a study of an altermagnet's splitting in HSE06 (with r2SCAN+U's k-mesh correction) predicts that VMoF₅ [#15] has a HSE06-calculated average altermagnetic (AM) splitting of opposite-spin bands of 0.030 eV.

the Bethe-Salpeter equation (on r2SCAN's bands) predicts that RbSrYF₆ [#174] has a S1 exciton binding energy (BSE) of 1.437 eV, an energy of the first bright exciton relative to the lowest singlet exciton of 40 meV and an exciton singlet–triplet splitting of 151.3 meV.

r²SCAN gives RbSnF₃ [#160] a r2SCAN electronic dielectric constant of 2.73.

r2SCAN+U gives CrOF [#62] a volumetric mass density of 4.33 g/cc and a signed distance to the hull of all other phases (positive above) of 91 meV per atom.

HSE gives Cd₃SeI₄ [#1] an enthalpy of formation of -0.71 eV/atom.

r²SCAN gives BaZrF₆ [#67] a calculated band gap Eg of 7.20 eV.

GGA-PBE predicts that Cs2RbMnF6 [P4/mnc] has a volumetric mass density of 4.17 g/cc, a signed distance to the hull of all other phases (positive above) of 0 meV per atom and a cohesive energy of 4.00 eV/atom.

r²SCAN predicts that SrPt₂As₂ [#139] has a volumetric mass density of 10.13 g/cc, a signed distance to the hull of all other phases (positive above) of 178 meV per atom, a cohesive energy of 4.52 eV/atom and an electronic DOS g(EF) of 0.39 per eV per atom.

r²SCAN predicts that Cr₄OS₅ [#5] has a volumetric mass density of 4.10 g/cc, a signed distance to the hull of all other phases (positive above) of 126 meV per atom and a cohesive energy of 4.31 eV/atom.

r2SCAN+rVV10 with independent particles and HSE06's gap, where absorption reaches 1 per μm gives BaPdF₆ [#166] (gap: HSE06, wavelength: 589, thickness: 500) (remark: by direct transitions alone, 0.28 eV above the indirect gap) an optical absorption edge taken at α = 1 μm⁻¹ of 4.57 eV.

GGA-PBE predicts that cubic BaSnO₃ [#221] has a shear modulus of 88.7 GPa and an E-modulus of 218 GPa. When BaSnO3 (Pm-3m) is measured, the shear modulus is 99.9 GPa (polycrystal, 95% dense, ultrasonic pulse-echo) and the Young's modulus is 244 GPa (cubic, ceramic).

r²SCAN gives Lu₄HfTl₃ [#140] a volumetric mass density of 12.26 g/cc, a signed distance to the hull of all other phases (positive above) of 15 meV per atom, a cohesive energy of 4.04 eV/atom and an electronic DOS g(EF) of 0.56 per eV per atom.

r2SCAN+rVV10 predicts that NaCrI₃ [#62] has a calculated band gap Eg of 0.00 eV.

r²SCAN gives Cs₂KTiF₆ [#225] (remark: the magnetic order is undecided) a maximum atomic magnetic moment μ_max of 0.70 μ_B, a net magnetization of 0.06 T and a magnetic energy difference ΔE = E_other − EFM (lowest-energy other order) of 0.0 meV per magnetic atom.

HSE predicts that Cs2MgHgF6 [P-3m1] has a calculated smallest valence-to-conduction band separation at the same k-point of 5.22 eV.

r²SCAN predicts that MgZrNb2S6 [Cm] has a volumetric mass density of 4.19 g/cc, a cohesive energy of 5.28 eV/atom and an electronic DOS g(EF) of 0.534 per eV per atom.

r²SCAN gives Y₃Co₂Ge₃ [#63] a net spin moment of 0.00 μB per atom.

r2SCAN+rVV10 predicts that LuAl₃SbSe₅ [#162] has a volumetric mass density of 4.80 g/cc, a signed distance to the hull of all other phases (positive above) of 84 meV per atom and a cohesive energy of 4.26 eV/atom.

a learned potential, on a structure that the potential relaxed and DFT didn't gives Au₂Ti₄N₃ [#164] a volume of the MLFF-optimized structure without DFT optimization of 11.89 Å3/atom, a MLIP formation energy (MLIP-relaxed structure, no DFT relaxation) of -1.305 eV/atom and a MLP-predicted formation energy with respect to competing phases for a structure relaxed by the MLP only, without DFT of 44 meV per atom.

r2SCAN+rVV10 gives NaCr₃S₃ [#176] a maximum atomic magnetic moment μ_max of 3.00 μ_B, a net magnetization of 0.00 T and a magnetic energy difference ΔE = E_other − EFM (lowest-energy other order) of -355 meV per magnetic atom.

r²SCAN gives YPt2As [Pnma] an enthalpy of formation of -1.06 eV/atom.

GGA-PBE gives GdPd₂Al₃ [#191] a volumetric mass density of 6.95 g/cc, a cohesive energy of 4.41 eV/atom and an electronic DOS g(EF) of 0.44 per eV per atom.

HSE gives Rb₂Li₂SnO₄ [#12] an enthalpy of formation of -1.66 eV/atom.

r²SCAN predicts that U₃SnN [#221] has a volume per atom of 22.6 Å3/atom.

r2SCAN+rVV10 gives MgHfTe₃ [#70] a volumetric mass density of 6.59 g/cc, a signed distance to the hull of all other phases (positive above) of 114 meV per atom and a cohesive energy of 4.09 eV/atom.

rev-vdW-DF2 predicts that K₃GaAs₂ [#72] has a volume per atom of 31.4 Å3/atom.

HSE predicts that K₂Pb(SO₄)₂ [#166] has a volume per atom of 14.4 Å3/atom. In experiments on it, the volume is 13.72 Å³/atom (diffraction).

G0W0@HSE06 with spin-orbit coupling predicts that Rb2I3Br3 [Pmn21] (start: HSE06) has a calculated band gap Eg of 3.95 eV.

r²SCAN predicts that BeCo₂O₄ [#227] has a shear modulus of 145.2 GPa and an E-modulus of 364 GPa.

r²SCAN predicts that Sc₅Ga₃ [#12] has a maximum atomic magnetic moment μ_max of 0.05 μ_B, a net magnetization of 0.02 T and an unsigned degree of spin polarisation at EF of 13 %.

r2SCAN+U predicts that Ni3O4 [Fd-3m] has an enthalpy of formation of -1.02 eV/atom.

DD-r2SCANH with spin-orbit coupling predicts that Rb₂PtSe₂ [#71] has a calculated band gap Eg of 2.50 eV.